{"compound": "C2H10N2O5", "space_group": "P21212", "system": "at 2 GPa", "method": "TASK", "me* [m₀]": 2.15}
{"compound": "VHfS4", "space_group": "I-4", "system": "spins ferromagnetic", "method": "PBEsol", "formation enthalpy [eV atom⁻¹]": -0.8}
{"compound": "Tl2FeSnTe4", "space_group": "I-42m", "method": "MACE-MPA-0 (machine-learned potential)", "highest Γ-point phonon frequency of the simulation cell [cm^-1]": 192.2}
{"compound": "Ba4YBiO8", "space_group": "Cmmm", "system": "on the lattice of Ba4YSbO8", "method": "mBJ", "theoretical band gap [eV]": 3.0}
{"compound": "Mg2Cd3S2Te3", "space_group": "R3m", "method": "r2SCAN", "formation enthalpy [eV atom⁻¹]": -0.8}
{"compound": "Sc2InSe", "space_group": "R-3m", "system": "+1.5% uniaxial strain along [11-20]", "method": "r2SCAN", "density of states N(E) averaged over approximately EF ± 0.2 eV [states/eV per atom]": 0.526, "⟨vF⟩ [10⁵ m/s]": 4.069, "E_strain [meV/atom]": 1.064, "uniaxial normal stress (compression negative) [GPa]": 1.009}
{"compound": "La2Rh4FeSb3", "space_group": "P-4m2", "system": "on the lattice of La2Rh4FeAs3", "method": "AM05", "density of states N(E) averaged over approximately EF ± 0.2 eV [states/eV per atom]": 0.614, "spin polarisation of the electronic states near the Fermi level [%]": -11.04, "maximum local spin moment [Bohr magnetons]": 2.694}
{"compound": "PbFe4As10O22", "space_group": "P-1", "method": "rVV10", "remark": "not the ground state", "maximum local spin moment [Bohr magnetons]": 3.921}
{"compound": "Mo4GaC2P", "space_group": "P-6m2", "method": "PET-OMat-S (machine-learned potential)", "formation enthalpy [eV atom⁻¹]": -0.2}
{"compound": "Hf4Au4BiSb3", "space_group": "Fmm2", "method": "OFR2", "remark": "doubtful: it includes the strain energy of another functional's geometry", "formation enthalpy [eV atom⁻¹]": -0.3}
{"compound": "VPt3Se4Te4", "space_group": "P3m1", "system": "spins ferromagnetic", "method": "r²SCAN+D3(BJ)", "mean atomic volume [Å³/atom]": 23}
{"compound": "Rb2ZrClBr5", "space_group": "I4mm", "method": "HSE06", "photon energy at which the absorption coefficient reaches 10 μm⁻¹ [eV]": 4.287, "589 nm reflectivity [%]": 9.008, "index of refraction n for 589 nm light": 1.858, "optical constant k at λ = 589 nm": 0.000, "index of refraction n for 193 nm light": 2.053, "optical constant k at λ = 193 nm": 0.191}
{"compound": "TiMnO3-II", "system": "at 10 GPa", "method": "PBEsol", "net magnetization [μB/atom]": 0.0}
{"compound": "Ti3Cu4", "space_group": "I4/mmm", "system": "-0.75% uniaxial strain along [110]", "experimental value": "unstrained Ti3Cu4 (I4/mmm): volume = 13.86 Å³/atom (diffraction)", "method": "PET-OMat-S (machine-learned potential)", "mean atomic volume [Å³/atom]": 14}
{"compound": "LiHfRhSn", "space_group": "F-43m", "method": "M06-SX", "mean atomic volume [Å³/atom]": 16}
{"compound": "Ni2AgCuAl6", "space_group": "P3m1", "method": "MACE-MPA-0 (machine-learned potential)", "remark": "without LO-TO splitting", "highest optical phonon frequency at Γ [cm^-1]": 346}